First-principles data

Crystal, Space group, System, Theory, Remark, Result, expt.
cubic ordered K0.25Rb0.75H, "Pm-3m, no. 221", -, TPSS, doubtful: it includes the strain energy of another functional's geometry, ΔE_mix vs. Fm-3m RbH and Fm-3m KH 5.959 meV/atom, -
CdO, -, "(001) film, roughly 12 Å in thickness, outermost Cd sites occupied by Fe", DFT (PBEsol), -, electron work function 4.00 eV, -
AlBN2, -, sheet, DFT (PBE), -, ionisation energy 5.31 eV, -
ZrRuP, P31m, -, DFT (PBE), -, average DOS within approximately ±0.4 eV of the Fermi level 0.532 states/eV per atom, -
Co2NiSi6, I4/mmm, "neutral Si vacancy (next to 4 Co), 45-atom cell, from the pure elements", DFT-LDA, doubtful: it includes the strain energy of another functional's geometry, E_form 2.88 eV, -
rhombohedral ordered Mg0.5Zn0.5SnO3, "R3, no. 146", "neutral interstitial Sn, 40-site supercell", DFT (PBE), -, maximum host-atom displacement 1.216 angstrom, -
anosovite-type Ta3N5, -, -, DFT (PBE), -, formation energy from the elements -1.06 eV atom⁻¹, "formation enthalpy -849.8 kJ/mol (powder, high-temperature oxide melt drop solution calorimetry)"
ordered W0.5Mo0.5GeSi, -, "(100) film, approximately 8 Å thick, indexed in the ordered unit cell, with V on the outermost Ge sites", DFT (PBEsol), -, magnetic moment 0.15 μB/atom, -
rhombohedral NbBiC2, "R3m, no. 160", -, HSE06@PBE, -, theoretical E_gap 0.87 eV, -
delta′-NbN, "P63/mmc, no. 194", "(10-10) facet, 12.9 Å thick film", optB86b-vdW, -, average DOS within approximately ±0.2 eV of the Fermi level 0.465 states/eV per atom, -
orthorhombic NiTiSi2, "Pmmn, no. 59", "(001) facet, 9.7 Å thick film", RPBE, -, surface energy 1.12 J/m^2, -
Bi2Te3, R-3m, "sheet, 1 layer", DFT-LDA, -, ionisation energy 5.55 eV, Bi2Te3 (R-3m): ionisation energy 5.3 eV (photoemission threshold)
L12 Fe3Ni, Pm-3m, -, MEAM (force field), -, V/N 11.7 Å^3/atom, -
hexagonal SnMg2, "P-62m, no. 189", "(10-10) facet, 14.6 Å thick film", AM05, -, electron work function 3.23 eV, -
cubic Al12ScMg16, "I-43m, no. 217", "Ag at the Mg position (16-fold site), site fraction 1/16", DFT (r2SCAN), -, lattice constant a 10.39 angstrom; average distance from the impurity site to the 16 nearest atoms 3.245 angstrom; change in average atomic volume -0.668 %, -
tetragonal Cu2SrAs2, "I4/mmm, no. 139", "Zn at the Cu position, site fraction 1/10", DFT (r2SCAN), -, lattice constant a 4.151 angstrom; cell parameter along the c axis 11.22 angstrom; average distance from the impurity site to the 4 nearest atoms 2.513 angstrom; change in average atomic volume 1.804 %, -
Sn4Cu, -, "(110) film, roughly 8 Å in thickness, outermost Sn sites occupied by Au", DFT (PBEsol), -, average nearest-neighbor distance ⟨d_NN⟩ 2.567 angstrom; separation of the outermost nuclei along the surface normal 5.548 angstrom; separation between a replacement atom and the closest atom in the rest of the thin film 2.587 angstrom, -
orthorhombic SnCs2Br2I4, "Imm2, no. 44", "(110) facet, 6.6 Å thick film", DFT (PBEsol), -, theoretical lowest direct bandgap 0.784 eV, "SnCs2Br2I4 (alloy, Fm-3m): band gap 1.4 eV (film, from diffuse reflectance spectra)"
monoclinic ordered Sn0.5Ge0.5S2, "P2/m, no. 10", -, hybrid DFT (HSE06), -, theoretical E_gap 1.63 eV, -
trigonal CoTiGe, "P31m, no. 157", -, DFT (PBE), doubtful: it includes the strain energy of another functional's geometry, formation energy from the elements -0.54 eV atom⁻¹, -
Sn2Ge3, Cm, -, PET-OMat-S (machine-learned potential), -, B_0 45 GPa, -
monoclinic ordered Zr0.2Ti0.8N, "C2/m, no. 12", "(100) facet, 4.4 Å thick film", DFT (r2SCAN), doubtful: it includes the strain energy of another functional's geometry, surface energy 2.88 J/m^2, -
orthorhombic SnSe, "Pnma, no. 62", "sheet, 2-layer slab", DFT-LDA, -, ionisation energy 4.60 eV, "SnSe (orthorhombic (GeS-type, Pnma)): ionisation energy 4.92 eV ((100) face, XPS secondary cut-off)"
InGaAlSb3, P3m1, "(11-20) surface, 6.7 Å film", DFT (PBE), -, theoretical lowest direct bandgap 0.514 eV, -
trigonal ordered InSe0.75S0.25, "P3m1, no. 156", -, PBE+D3(BJ), -, lattice constant a 3.983 angstrom; cell parameter along the c axis 16.56 angstrom, -
tetragonal TiPbBa2O6, "P4mm, no. 99", "neutral Ti-site vacancy, 40-site supercell", DFT (r2SCAN), -, net magnetic moment of the simulation cell (spin only) 4 μ_B; largest atomic spin magnetic moment 0.940 μ_B, -
PdSe2, Pa-3, "(001) surface, 9.4 Å film", DFT (PBEsol), doubtful: it includes the strain energy of another functional's geometry, surface energy 0.45 J/m^2, -
tetragonal ordered Sn0.5Si0.5O2, "P-421m, no. 113", "(100) facet, 8.9 Å thick film", DFT (PBEsol), -, surface energy 1.07 J/m^2, -
trigonal Al2WHf3C2, "P3m1, no. 156", "neutral Hf-site vacancy (site 2 of 3), vs. pure elements, 32 atoms/cell", DFT-LDA, doubtful: it includes the strain energy of another functional's geometry, E_form 6.18 eV, -
CoAuSe4, P21/c, "(010) surface, 9.0 Å film", DFT (PBE), -, average DOS within approximately ±0.2 eV of the Fermi level 0.634 states/eV per atom, -
PtSnS4, -, sheet, DFT (PBEsol), -, ionisation energy 6.06 eV, -
cubic NbC, -, -, SevenNet-l3i5 (machine-learned potential), -, V/N 11.4 Å^3/atom, volume 11.16 Å³/atom (diffraction)